Computed values

Task: estimate the DFT (PBEsol) result for Ti2LaKO6 (P4/mmm).
Answer: unit cell dimension a 3.886 Å, unit cell dimension c 7.805 Å, mass per unit volume 5.208 g/cm^3 and nearest-neighbor distance averaged over all atoms 2.092 Å

In experiments on SnI4 (Pa-3), the optical gap is 2.6 eV (film, UV-vis absorption).
Task: estimate the HSE06@PBE result for SnI4 (P-43m).
Answer: calculated lowest direct band-gap energy E_dir 1.803 eV